First-principles data

We ran PET-OMat-S (machine-learned potential) on BaCdSn (Imm2) and found that its softest optical mode frequency at q = 0 (negative if unstable) is 50.56 cm-1.
We ran r2SCAN+SOC on W2AlGaS8 (Cm) (remark: doubtful: the gap is so narrow that the bands may be crossed or inverted) and found that its theoretical direct band gap is 0.620 eV.
When WTaAl2 (Cmmm) is calculated with r2SCAN+rVV10, the electronic density of states near the Fermi level (within about 0.2 eV) is 0.566 states/eV per atom and the average electron speed at the Fermi level is 5.790 10⁵ m/s.
When chalcopyrite MgSiP2 (uniaxial [100] strain of +3%, laterally clamped) is calculated with r2SCAN, the energy relative to the unstrained structure is 7.411 meV per atom and the uniaxial stress (tension positive) is 3.801 GPa.
When IrCoGeSi (Pmn21) (in the unit cell of IrPdGeSi) is calculated with HSE06, the theoretical energy band gap is 0.00 eV.
We ran LDA on LaAg2Al2 (I4/mmm) and found that its ΔE_f is -0.38 eV atom⁻¹.
We ran HSE06 on FeGaPb (F-43m) (remark: not the ground state) and found that its net spin moment is 0.89 Bohr magnetons per atom.
When rock-salt CdS (Fm-3m) (+0.5% strain applied along the [110] axis) is calculated with PBEsol, the cell volume per atom is 19.8 Å3/atom. Experiment gives unstrained CdS (F-43m) a volume of 24.81 Å³/atom (diffraction).
We ran r2SCAN on Sc4InSnC2 (P-6m2) and found that its D_calc is 4.938 g/cc, its average nearest-neighbour interatomic distance is 2.514 Å, its lattice parameter a is 3.362 Å, its unit-cell parameter c is 15.03 Å and its ⟨d⟩ from the Sn site to its 12 NNs is 3.270 Å.
When ZrPt2Ga (P63/mmc) is calculated with HSE06 (remark: without LO-TO splitting), the top zone-centre optical mode is 223 cm-1.
When YScAu (I4mm) is calculated with HSE06, the theoretical energy band gap is 0.00 eV.
When Cr3WSb8 (P422) (-3.6% biaxial strain parallel to (110)) is calculated with optB88-vdW, the electronic density of states near the Fermi level (within about 0.4 eV) is 0.640 states/eV per atom, the spin polarisation near the Fermi level is 22.85 % and the largest on-site spin moment is 2.895 μ_B.
When NaRa2O6Cl (Fm-3m) is calculated with PET-MAD-S 1.6 (machine-learned potential), the longitudinal sound velocity v_l (polycrystalline) is 4.577 km/s, the polycrystalline transverse sound velocity is 2.691 km/s and the elastic Debye temperature θ_D is 373.8 K.
When Ba2HgBiSb (P21/m) is calculated with BLYP, the cell volume per atom is 42.2 Å3/atom.
We ran PBEsol on Cu2GaBSe4 (I-4) and found that its cell volume per atom is 19.0 Å3/atom.
We ran optB88-vdW on Zn4S2SeTe (I-4) and found that its m_e* is 0.11 m₀.
We ran r2SCAN on ZnAg6Al (P-6m2) and found that its ΔE_f is -0.02 eV atom⁻¹.
We ran PET-OMat-S (machine-learned potential) on BeHg3Te2S2 (Cmm2) and found that its ΔE_f is -0.23 eV atom⁻¹.
We ran HSE12s on Ba3CoO6 (C2/m) (in the unit cell of Ba3IrO6) and found that its net spin moment is 0.30 Bohr magnetons per atom.
When SnBeSeTe (P63mc) is calculated with BEEF-vdW, the cell volume per atom is 29.1 Å3/atom.
We ran r2SCAN on HfZrCN (Pmma) and found that its electronic density of states near the Fermi level (within about 0.2 eV) is 0.389 states/eV per atom.
We ran r2SCAN on ScGaAlN3 (I4mm) (remark: without LO-TO splitting) and found that its top zone-centre optical mode is 743 cm-1.
When AgZn4 (C2/m) is calculated with PBEsol, the softest optical mode frequency at q = 0 (negative if unstable) is 78.14 cm-1, the e-ph coupling constant is 0.413 and the conduction-electron mean free path at room temperature is 14.89 nm. Measurements on Ag0.20Zn0.80 (alloy, P63/mmc) find an electron–phonon coupling constant of 0.303.
When Ta2WNb (F-43m) is calculated with r2SCAN, the C44 is 58.39 GPa, the ν_VRH is 0.367, the longitudinal sound velocity v_l (polycrystalline) is 4.502 km/s, the polycrystalline transverse sound velocity is 2.063 km/s and the elastic Debye temperature θ_D is 267.1 K.